## fcc Ni
DFT (PBE) results
cell volume per atom: 11 A^3/atom
measured: volume = 10.94 Å³/atom (diffraction)

## Mg₂H₂GeO₅ (No. 44), same cell size and shape as Mg₂H₂SiO₅
DFT (PBEsol) results
remark: doubtful
mean bond length between the Ge site and its 4 nearest neighbours: 1.745 Å

## GaP (No. 166), (0001)-plane biaxial strain: +2.4%
r2SCAN meta-GGA results
cell volume per atom: 21 A^3/atom
measured: unstrained GaP (F-43m): volume = 20.24 Å³/atom (diffraction)

## ZrNb2N3 (Immm), +2% biaxial strain in the (001) plane
PET-MAD-S 1.6 (machine-learned potential) results
cell volume per atom: 12 A^3/atom

## Ti3Ta3Ru4Cu2 (P-3m1), +2.4% biaxial strain in the (0001) plane
r2SCAN meta-GGA results
cell volume per atom: 15 A^3/atom

## MoPt2-type VNi₂, -2% strain applied along the [010] axis
MS2 results
electronic DOS in a window of about ±0.2 eV centered on the Fermi energy: 0.830 states/eV per atom
mean magnitude of the group velocity on the Fermi surface: 3.474 10⁵ m/s

## Li2HgSn (F-43m)
PW91 results
cell volume per atom: 20 A^3/atom

## TiTaCoAl₅ (No. 123)
SevenNet-l3i5 (machine-learned potential) results
remark: without LO-TO splitting
highest Γ-point phonon frequency: 352 1/cm

## TiMo2NbO8 (C2/m)
DFT (PBEsol) results
remark: not the ground state
net magnetization: 0.1 μB/atom

## AgInPI (No. 160)
r2SCAN meta-GGA results
calculated electronic band gap: 0.0 eV

## Sc2InAlN4 (Cmmm)
DFT (PBE) results
cell parameter a: 6.329 Å
unit-cell parameter b: 8.995 Å
c-axis length: 3.143 Å
density: 5.341 g/cm3
average nearest-neighbour interatomic distance: 2.184 Å
shortest In–X distance (X in the first shell): 2.327 Å

## InGaAl₄N₆ (No. 156), (0001)-plane biaxial strain: -0.75%
PET-OMat-S (machine-learned potential) results
cell volume per atom: 12 A^3/atom

## ordered TiSi₀.₅Ge₀.₅ (No. 12), (001)-plane biaxial strain: -1%
DFT (PBE) results
minimum optical phonon frequency ω_min at the Γ point (imaginary modes negative): 49.61 1/cm

## Sr2NbTiO6 (P4/mmm), +0.5% biaxial strain in the (001) plane
PET-OMat-S (machine-learned potential) results
cell volume per atom: 13 A^3/atom

## beta-GaS
HSE06 hybrid DFT results
calculated electronic band gap: 2.3 eV
measured: band gap = 2.4 eV (approximate)

## InGaN2 (R3m), +2.25% biaxial strain in the (0001) plane, other dimensions held
DFT (PBEsol) results
average nearest-neighbour interatomic distance: 2.017 Å
shortest N–X distance (X in the first shell): 1.936 Å
longest center-to-vertex distance in the N coordination polyhedron: 2.188 Å

## Sr₃ZnFe₂O₆ (No. 123)
DFT (PBEsol) results
enthalpy of formation: -2.0 eV/atom

## ordered Sn₀.₂₅Si₀.₇₅O₂ (No. 12), (010)-plane biaxial strain: +1%
DFT (PBEsol) results
static relative permittivity: 15

## MnSn2 (I4/mcm)
revPBE results
net magnetization: 0.8 μB/atom

## InAlO₃ (No. 155), (112̄0)-plane biaxial strain: -2.25%
DFT (PBE) results
remark: doubtful
hole effective mass (harmonic mean over directions): 1.293 m₀

## CrMoN₂ (No. 164), same cell size and shape as NbMoN₂
AM05 results
electronic DOS in a window of about ±0.2 eV centered on the Fermi energy: 0.813 states/eV per atom
largest local magnetic moment (spin contribution): 0.001 μ_B

## ordered W₀.₅Mo₀.₅Te₂, nanosheet, under an in-plane biaxial strain of -1.2%
revTPSS results
valence band maximum below the vacuum level: 4.8 eV

## LaCeO₃ (No. 156)
PBE0 results
calculated electronic band gap: 3.3 eV

## Ga₂AsBr (No. 160)
DFT-LDA results
remark: without LO-TO splitting
highest Γ-point phonon frequency: 284 1/cm

## ordered Zr₀.₅Ti₀.₅O₂ (No. 115), at a pressure of 10 GPa
DFT (PBEsol) results
remark: doubtful
conduction-band effective mass: 0.93 m₀

## W₂CrMoO₁₂ (No. 44), at a pressure of 8 GPa
TPSS results
calculated E_g^dir: 0.265 eV

## NbRe₂ (No. 139)
optB88-vdW results
cell volume per atom: 16 A^3/atom

## HfZrSe4, sheet, +2.4% uniaxial strain in its plane, at right angles to a shortest lattice vector, other dimensions held
DFT (PBE) results
calculated electronic band gap: 0.5 eV

## TaSiC₂ (No. 6), (001)-plane biaxial strain: -2%
DFT-LDA results
cell parameter a: 5.542 Å
unit-cell parameter b: 3.119 Å
c-axis length: 13.36 Å
density: 8.382 g/cm3
average nearest-neighbour interatomic distance: 1.910 Å
shortest Si–X distance (X in the first shell): 1.839 Å

## ordered In₀.₇₅Al₀.₂₅As (No. 8), (001)-plane biaxial strain: -0.5%
HSE06@PBE results
calculated electronic band gap: 0.9 eV

## GaAl₁₁ (No. 38), under +1.12% shear between [010] and [001]
DFT (PBEsol) results
average nearest-neighbour interatomic distance: 2.810 Å
shortest Al–X distance (X in the first shell): 2.805 Å
longest center-to-vertex distance in the Al coordination polyhedron: 2.872 Å

## Zn₃Sb₂S₂Cl₈ (No. 12)
PET-MAD-S 1.6 (machine-learned potential) results
cell volume per atom: 24 A^3/atom